Relaxed structures from a DFT study of interstitial Mo in BN (P63/mmc)

They can include metastable forms and reference structures, such as a clean host or a free molecule. Learned potentials proposed many of the starting structures, and made any amorphous part.

A periodic cell (B48MoN48, charge +3, net moment 1 μB), relaxed in DD-RSH-CAM:
97
Lattice="3.7508 -6.4965 6.5286 -7.5016 0 6.5286 -5.001 -8.662 0" pbc="T T T"
B -1.242 -5.056 1.642
N -6.237 -7.949 1.724
N -3.764 -7.948 1.728
B -2.465 -7.2 1.68
N -2.499 -5.775 1.667
B -3.74 -5.042 1.718
N -3.749 -3.61 1.688
N -1.249 -3.607 1.665
B -2.506 -2.9 1.717
B 0.001 -2.923 1.673
N 0 -1.424 1.726
N -5.001 -5.761 1.788
N -2.513 -1.449 1.789
B -3.7 -9.411 1.897
B -5.001 -7.162 1.897
B -1.3 -0.748 1.9
N 1.236 -5.044 4.745
B -3.761 -12.255 4.837
B -8.735 -7.941 4.826
B -0.021 -5.774 4.832
B -6.242 -3.622 4.826
N -2.501 -11.55 4.879
N -5.002 -11.546 4.885
B -7.496 -10.112 4.907
B -5.002 -10.104 4.914
B -2.502 -10.098 4.909
N -8.753 -9.383 4.878
N -6.252 -9.382 4.893
N -3.751 -9.382 4.898
N -1.252 -9.383 4.913
B -6.249 -7.939 4.907
B -3.751 -7.937 4.922
B -1.26 -7.941 4.907
N -7.5 -7.217 4.867
N -5.001 -7.217 4.898
N -2.502 -7.218 4.913
N -0.001 -7.217 4.873
B -7.5 -5.773 4.856
B -4.999 -5.773 4.907
B -2.505 -5.774 4.915
N -6.252 -5.052 4.874
N -3.752 -5.052 4.918
N -1.254 -5.053 4.89
B -3.744 -3.614 4.911
B -1.252 -3.61 4.9
N -5.002 -2.885 4.879
N -2.5 -2.887 4.916
B -4.969 -1.462 4.857
Mo 3.75 -6.495 6.528
N -6.253 -12.269 8.137
B -5.009 -11.543 8.143
N -5.001 -10.105 8.135
B -6.248 -9.382 8.139
B -3.754 -9.384 8.147
N -6.25 -7.939 8.141
B -7.493 -7.216 8.146
B -5.002 -7.219 8.131
B -2.503 -7.217 8.147
N -7.501 -5.774 8.14
B -6.251 -5.058 8.145
B -3.751 -5.053 8.139
B -1.257 -5.045 8.146
B -3.784 -13.694 8.197
N -3.75 -12.272 8.174
B -7.501 -11.547 8.153
B -2.511 -11.534 8.228
N -7.499 -10.104 8.164
N -2.501 -10.104 8.18
B -8.732 -9.383 8.222
B -1.252 -9.383 8.198
N -8.752 -7.939 8.181
N -3.751 -7.939 8.156
N -1.253 -7.94 8.187
B -0.018 -7.215 8.227
N -5.002 -5.774 8.156
N -2.501 -5.774 8.16
N 0 -5.774 8.175
N -6.252 -3.606 8.174
N -3.751 -3.611 8.168
B -4.992 -2.901 8.217
N -9.99 -10.112 8.309
B -7.453 -14.408 11.154
B -3.752 -7.995 11.157
B -5.053 -5.745 11.157
N -8.752 -13.733 11.328
N -6.24 -13.707 11.265
B -6.247 -12.256 11.336
B -5.012 -10.115 11.336
N -3.752 -9.395 11.266
N -4.989 -7.208 11.325
N -2.516 -7.208 11.33
B -8.754 -12.234 11.38
N -7.504 -11.549 11.389
N -5.004 -11.547 11.366
B -7.511 -10.1 11.412
N -6.253 -9.381 11.387
B -6.288 -7.956 11.374
